Task: estimate the r2SCAN meta-GGA result for hexagonal Zr4ZnC2Sb in No. 187.
Answer: average volume per atom 17.5 Å³/atom

Task: estimate the MACE-MPA-0 (machine-learned potential) result for Ta3RuVN5 in P3m1.
Answer: average volume per atom 10.4 Å³/atom

Q: What does DFT (PBEsol) give for orthorhombic tellurium dioxide (TeO2) in No. 43 (+3% biaxial strain in the (001) plane)?
A: The average volume per atom is 16.0 Å³/atom.
In experiments on unstrained TeO2 (P41212), the volume is 14.70 Å³/atom (diffraction).

Task: estimate the vdW-DF3-opt2 result for orthorhombic ordered BaZn2AlSi0.5Ge0.5 in No. 38.
Answer: average volume per atom 21.5 Å³/atom

Q: What does DFT (PBEsol) give for Al4NAs2Bi in I-4?
A: The average volume per atom is 20.5 Å³/atom.

Task: estimate the DFT (PBEsol) result for monoclinic ordered In0.25Ga0.25Al0.5P0.5Sb0.5 in No. 3 (+2.4% biaxial strain in the (001) plane).
Answer: average volume per atom 26.2 Å³/atom

Task: estimate the AM05 result for La2MgZnN in P4/mmm.
Answer: average volume per atom 22.2 Å³/atom

Q: What does HSE06 hybrid DFT give for orthorhombic Cs2GeP2 in No. 72?
A: The average volume per atom is 34.8 Å³/atom.